Calculated properties

| Compound | Space group | Case | Method | Result | experiment |
|---|---|---|---|---|---|
| HI | Cmc21 | - | rev-vdW-DF2 | mass density 3.734 g/cc; average nearest-neighbor distance 1.670 angstrom; lattice constant b 5.737 angstrom; unit-cell parameter c 5.848 angstrom; mean first-shell distance at the I site 1.670 angstrom | HI (phase not stated): density = 3.58 g/cm³ (corrected to 0 K) |
| SnSSe | P3m1, no. 156 | ordered P3m1 structure with 10% unlike-atom pairs | r2SCAN+D3(BJ) | mass density 5.171 g/cc; average nearest-neighbor distance 2.638 angstrom; a 3.743 angstrom; unit-cell parameter c 30.41 angstrom | - |
| TaCrN2 | Imm2 | - | PBE | mass density 11.21 g/cc; average nearest-neighbor distance 2.121 angstrom; a 2.887 angstrom; lattice constant b 5.492 angstrom; unit-cell parameter c 4.874 angstrom; mean distance between the chromium site and the 6 closest atoms 2.144 angstrom | - |
| Al2PBr | P4/mmm, no. 123 | - | PBEsol | mass density 3.858 g/cc; average nearest-neighbor distance 2.846 angstrom; a 4.694 angstrom; unit-cell parameter c 3.220 angstrom; mean distance between the aluminum site and the 8 closest atoms 2.846 angstrom | - |
| GaTaS2Se2 | P2/m, no. 10 | - | PBE+D3(BJ) | mass density 6.126 g/cc; average nearest-neighbor distance 2.482 angstrom; a 5.767 angstrom; lattice constant b 3.482 angstrom; unit-cell parameter c 6.386 angstrom; lattice parameter β (conventional cell) 92.25 ° | - |
| M-YTaO4 | C2/c, no. 15 | - | PBEsol | mass density 7.641 g/cc; average nearest-neighbor distance 1.966 angstrom; a 6.937 angstrom; lattice constant b 10.90 angstrom; unit-cell parameter c 5.042 angstrom; lattice parameter β (conventional cell) 130.4 ° | b = 10.931 Å (powder X-ray diffraction, on the paper's own axes); YTaO4 (phase not stated): density = 7.5 g/cm³ (Nb-activated phosphor) |
| HfGeSiO6 | P2, no. 3 | - | r2SCAN | mass density 3.864 g/cc; average nearest-neighbor distance 1.689 angstrom; a 5.313 angstrom; lattice constant b 6.090 angstrom; unit-cell parameter c 5.606 angstrom; lattice parameter β (conventional cell) 117.3 ° | - |
| Cs2Mg3N2Se | P6/mmm, no. 191 | - | PBE | mass density 2.768 g/cc; average nearest-neighbor distance 2.553 angstrom; a 6.630 angstrom; mean distance between the magnesium site and the 2 closest atoms 1.914 angstrom | - |